Computed values

Calculations on NiFe2Co (I4/mmm) with MACE-MPA-0 (machine-learned potential) yield a polycrystalline shear modulus in the Voigt-Reuss-Hill approximation of 54.58 GPa, a modulus of elasticity (Hill average) of 146.0 GPa, a Poisson's ratio ν$_{H}$ in the Hill approximation of 0.338, a longitudinal wave velocity of the polycrystalline aggregate of 5.186 km/s, a polycrystalline transverse sound velocity of 2.567 km/s and a Debye characteristic temperature from elastic data of 380.1 K.
Calculations on CuBaTeF (P4/nmm) with PET-MAD-S 1.6+D3(BJ) (machine-learned potential) yield a V/N of 22.4 Å^3/atom.
Calculations on Al$_{3}$Cu$_{4}$ (C2/m) (+1% equibiaxial strain in (001)) with r2SCAN yield a V/N of 12.9 Å^3/atom.
Calculations on Na$_{4}$NCl (P$\bar{6}$m2) with TPSS yield a calculated bandgap energy of 0.00 eV.
Calculations on Al4Te2SeS (P3m1) (on the lattice of Ga4Te2SeS) with PBE+D3(BJ) yield a polycrystalline shear modulus in the Voigt-Reuss-Hill approximation of 19.61 GPa, a modulus of elasticity (Hill average) of 49.24 GPa, a C$_{11}$ of 80.73 GPa, a C$_{12}$ of 23.22 GPa and a C$_{13}$ of 17.04 GPa.
Calculations on rhombohedral germanium(II) selenide with SCAN yield a V/N of 22.8 Å^3/atom. Experiment gives GeSe (Pnma) a volume of 22.91 Å³/atom (diffraction).
With r2SCAN, we obtain for In$_{2}$Sc$_{5}$YN$_{8}$ (R3m) (uniaxially strained by +1.5% along [11$\bar{2}$0]) a c-axis lattice parameter of 62.96 Å, a density ρ of 5.579 g/cm3, a mean nearest-neighbour distance of 2.268 Å, a shortest Y–X distance (X in the first shell) of 2.347 Å, a maximum first-shell bond length around yttrium of 2.384 Å and a mean transverse strain ε$_{trans}$ of -0.312 %.
With PBE, we obtain for WTiO$_{5}$ (Pm) a V/N of 12.3 Å^3/atom.